Computed values

InNa3 (I4/mmm), at 4 GPa
functional: DFT-PBE
average volume per atom: 24.8 Å3/atom

Ga2In4P3Sb3 (Cm), -1.6% biaxial strain in the (001) plane
functional: DFT-PBEsol
longest Ga–neighbour distance in the first coordination sphere: 2.668 Å
(001) out-of-plane strain: 1.407 %

Na2O5Si2 (Ccc2), -0.5% biaxial strain in the (001) plane
functional: DFT-r2SCAN
average volume per atom: 13.6 Å3/atom
measured: unstrained Na2O5Si2 (P21/c): volume = 13.09 Å³/atom (diffraction)

ordered Ti0.5Zr0.5SeTe, sheet, on the lattice of HfZrSe2Te2
functional: DFT-PBEsol
E_vac − E_F: 5.20 eV

Bi2CoO6Sn (R3)
functional: SevenNet-0 (machine-learned potential)
C44: 30.20 GPa
VRH Poisson's ratio: 0.346
polycrystalline longitudinal elastic wave velocity v_l: 3.835 km s⁻¹
isotropic aggregate V_S: 1.862 km s⁻¹
Debye temperature Θ_D from the average sound velocity: 259.1 K

HfSe2SnTe2 (C2), -0.75% uniaxial strain along [100]
functional: DFT-r2SCAN
longest Hf–neighbour distance in the first coordination sphere: 2.743 Å

AlF4Tl (P4/mmm), -1.5% uniaxial strain along [001]
functional: DFT-PBEsol
a: 3.655 Å
cell length c: 6.225 Å
mass per unit volume: 6.137 g/cc
average nearest-neighbour interatomic distance: 1.982 Å
min. Al–1NN distance: 1.776 Å
longest Al–neighbour distance in the first coordination sphere: 1.828 Å
measured: unstrained AlF4Tl (P4/mmm): a = 3.649, c = 6.414 Å (diffraction); unstrained AlF4Tl (tetragonal, P4/mmm): density = 6.09 g/cm³

CrBr2 (P42/mnm), at 3 GPa
functional: rVV10
magnetization M: 1.33 μB/atom

ordered Bi2S1.5Te1.5 (R3m)
functional: DFT (LDA)
average volume per atom: 28.7 Å3/atom

WSeO6 (P4/mmm)
functional: DFT-r2SCAN
density of electronic states g(E) within roughly 0.2 eV on either side of the Fermi level: 0.415 states/eV per atom

rhombohedral GeTe
functional: DFT-PBEsol
remark: without LO-TO splitting
ω_max(Γ): 123 cm-1
measured: highest zone-centre phonon = 122 cm⁻¹ (rhombohedral, A1 mode, Raman)

TiZrO4 (R-3m), at 10 GPa
functional: DFT-PBEsol
average electron effective mass: 1.41 m0